Simulation summary

r2SCAN run on tetragonal Sc₃AgGa₂ (P4/mmm, no. 123) finished: elastic constant (C11) = 108 GPa, elastic constant (C12) = 63.8 GPa, elastic constant (C13) = 84.5 GPa, elastic constant (C33) = 91.5 GPa, elastic constant (C44) = 65.8 GPa, elastic constant (C66) = 59.3 GPa
r2SCAN run on monoclinic GaPO₂S₂ (C2, no. 5) finished: elastic constant (C46) = -0.6 GPa
r2SCAN+U run on γ-MnO₂ (C2/m, no. 12) finished: elastic constant (C46) = 5.4 GPa
r2SCAN run on MgBeS2 (Cm) finished: elastic constant (C46) = 10.1 GPa
r2SCAN+U+rVV10 run on Mn(BF4)2 (C2/m) (remark: elastically unstable) finished: elastic constant (C44) = 16.7 GPa, elastic constant (C55) = 22.5 GPa, elastic constant (C66) = 2.4 GPa, elastic constant (C15) = -14.6 GPa, elastic constant (C25) = -10.3 GPa, elastic constant (C35) = -1.6 GPa
r2SCAN run on cubic HfMn₃Rh₄ (Im3̄m, no. 229) finished: elastic constant (C11) = 279 GPa, elastic constant (C12) = 137 GPa, elastic constant (C44) = 98.7 GPa
r2SCAN+U run on triclinic CaNi₂O₄ (P1̄, no. 2) finished: elastic constant (C24) = 37.7 GPa, elastic constant (C25) = -7.9 GPa, elastic constant (C26) = 31.5 GPa, elastic constant (C34) = 10.2 GPa, elastic constant (C35) = -13.8 GPa, elastic constant (C36) = 5.6 GPa
r2SCAN run on tetragonal LaRhIrSnP (P4/nmm, no. 129) finished: elastic constant (C11) = 226 GPa, elastic constant (C12) = 124 GPa, elastic constant (C13) = 112 GPa, elastic constant (C33) = 225 GPa, elastic constant (C44) = 72.3 GPa, elastic constant (C66) = 101 GPa
r2SCAN run on tetragonal CaAuGaAl₂ (I4mm, no. 107) finished: elastic constant (C11) = 139 GPa, elastic constant (C12) = 31.0 GPa, elastic constant (C13) = 64.7 GPa, elastic constant (C33) = 140 GPa, elastic constant (C44) = 45.4 GPa, elastic constant (C66) = 44.2 GPa
r2SCAN run on tetragonal AgBS₂ (I4̄2d, no. 122) finished: elastic constant (C11) = 151 GPa, elastic constant (C12) = 80.4 GPa, elastic constant (C13) = 82.0 GPa, elastic constant (C33) = 109 GPa, elastic constant (C44) = 20.3 GPa, elastic constant (C66) = 43.8 GPa
r2SCAN+rVV10 run on cubic MnTe (F4̄3m, no. 216) finished: elastic constant (C11) = 52.1 GPa, elastic constant (C12) = 37.2 GPa, elastic constant (C44) = 15.4 GPa [measured: MnTe (F-43m): C11 = 50 GPa (film, Brillouin light scattering), C12 = 31 GPa (film, Brillouin light scattering), C44 = 14.7 GPa (film, Brillouin light scattering)]
r2SCAN+rVV10 run on LaBiSe3 (P21/m) finished: elastic constant (C11) = 77.9 GPa, elastic constant (C12) = 37.0 GPa, elastic constant (C13) = 44.0 GPa, elastic constant (C22) = 99.8 GPa, elastic constant (C23) = 38.7 GPa, elastic constant (C33) = 97.1 GPa
r2SCAN run on orthorhombic MgCoSi₂ (Cmcm, no. 63) finished: elastic constant (C44) = 81.7 GPa, elastic constant (C55) = 130 GPa, elastic constant (C66) = 84.4 GPa
r2SCAN run on tetragonal CaRh₄As₂ (P4₂/mnm, no. 136) finished: elastic constant (C11) = 222 GPa, elastic constant (C12) = 149 GPa, elastic constant (C13) = 133 GPa, elastic constant (C33) = 272 GPa, elastic constant (C44) = 61.9 GPa, elastic constant (C66) = 94.6 GPa
r2SCAN run on hexagonal CoAl₃ (P6₃/mmc, no. 194) finished: elastic constant (C11) = 263 GPa, elastic constant (C12) = 133 GPa, elastic constant (C13) = 40.6 GPa, elastic constant (C33) = 310 GPa, elastic constant (C44) = 73.4 GPa
r2SCAN+U run on CaCr(CO3)2 (P-1) finished: elastic constant (C11) = 214 GPa, elastic constant (C12) = 77.4 GPa, elastic constant (C13) = 66.4 GPa, elastic constant (C22) = 126 GPa, elastic constant (C23) = 56.3 GPa, elastic constant (C33) = 95.3 GPa
r2SCAN run on hexagonal Zr₅Pb₃Sb (P6₃/mcm, no. 193) finished: elastic constant (C11) = 196 GPa, elastic constant (C12) = 72.7 GPa, elastic constant (C13) = 53.5 GPa, elastic constant (C33) = 193 GPa, elastic constant (C44) = 58.6 GPa
r2SCAN+rVV10 run on Ta3CSe3 (R-3) finished: elastic constant (C15) = 4.8 GPa
r2SCAN+U run on monoclinic FeH₂P₃O₁₀ (P2₁/c, no. 14) finished: elastic constant (C46) = -6.9 GPa
r2SCAN run on orthorhombic V₆ZnGa (Amm2, no. 38) finished: elastic constant (C44) = 52.3 GPa, elastic constant (C55) = 53.8 GPa, elastic constant (C66) = 53.4 GPa
r2SCAN run on RbHTeOF4 (C2/c) finished: elastic constant (C46) = 0.5 GPa
r2SCAN run on α-V₃S finished: elastic constant (C11) = 315 GPa, elastic constant (C12) = 150 GPa, elastic constant (C13) = 151 GPa, elastic constant (C33) = 390 GPa, elastic constant (C44) = 102 GPa, elastic constant (C66) = 129 GPa
r2SCAN run on CaNb2O6 (Pbam) finished: elastic constant (C11) = 194 GPa, elastic constant (C12) = 87.2 GPa, elastic constant (C13) = 103 GPa, elastic constant (C22) = 132 GPa, elastic constant (C23) = 81.1 GPa, elastic constant (C33) = 323 GPa
r2SCAN run on orthorhombic CdBeS₂ (Pmc2₁, no. 26) finished: elastic constant (C44) = 31.3 GPa, elastic constant (C55) = 26.9 GPa, elastic constant (C66) = 24.5 GPa